Calculated properties

GGA-PBEsol run on triclinic HFeO2 (P-1) finished: magnetization M = 0.00 μ_B/atom
rev-vdW-DF2 run on trigonal Ge2Ti2Te5 (P-3m1) finished: average volume per atom = 25.9 A^3/atom
r2SCAN+rVV10 run on cubic lithium sulfide (Fm-3m), at 4 gigapascals finished: average volume per atom = 14.1 A^3/atom [lab value: Li2S (Fm-3m) at ambient pressure: volume = 15.62 Å³/atom (diffraction)]
EAM (force field) run on AuAg (P-6m2) finished: average volume per atom = 16.8 A^3/atom
GW (G₀W₀@PBE) run on ScBN2 (P3m1) finished: calculated direct band gap = 3.063 eV
GGA-PBEsol run on Bi2O2Se (I4/mmm) finished: average volume per atom = 18.2 A^3/atom [lab value: volume = 18.49 Å³/atom (diffraction)]
LDA run on rhombohedral NaTlF4 (R-3m) finished: m_e* = 0.55 m_e
HSEsol run on vacancy-ordered double perovskite rubidium hafnium chloride finished: calculated band gap = 5.41 eV
GGA-PBE run on orthorhombic CaZrRh2In10 (Pmmm), -1.2% axial strain in the [001] direction finished: average volume per atom = 22.9 A^3/atom
LDA run on cubic spinel zinc indate, -1% axial strain in the [111] direction finished: m_e* = 0.16 m_e
GGA-PBE run on tetragonal CoAgAl2 (P4/mmm) finished: magnetization M = 0.13 μ_B/atom
GFN1-xTB (tight binding) run on monoclinic GeCSi6 (Pm) finished: electronic density of states near the Fermi level (within about 0.2 eV) = 0.076 states/eV per atom
LDA run on trigonal ordered In0.75Ga0.25Te0.5Se0.5 (P3m1), ε_biax = +1.6% in the (0001) plane finished: energy relative to the unstrained structure = 3.583 meV/atom, direction-averaged in-plane stress σ_ip (positive for tension) = 1.159 GPa
SevenNet-l3i5 (machine-learned potential) run on tetragonal BaPd2PAs (P4mm) (remark: without LO-TO splitting) finished: top zone-centre optical mode = 244 cm^-1
AM05 run on Ni (I4/mmm) finished: average volume per atom = 10.4 A^3/atom [lab value: Ni (Fm-3m): volume = 10.94 Å³/atom (293 K, diffraction)]
PET-OMat-S (machine-learned potential) run on Co2GeSi (P21) finished: average volume per atom = 11.7 A^3/atom